Calculated properties

PBE0@PBE gives tin(IV) oxide in C2 (+2% biaxial strain in the (001) plane) a theoretical band gap of 4.68 eV. Measurements on unstrained SnO2 (rutile, P42/mnm) find a band gap of 3.8 eV (powder, UV-vis-NIR diffuse reflectance).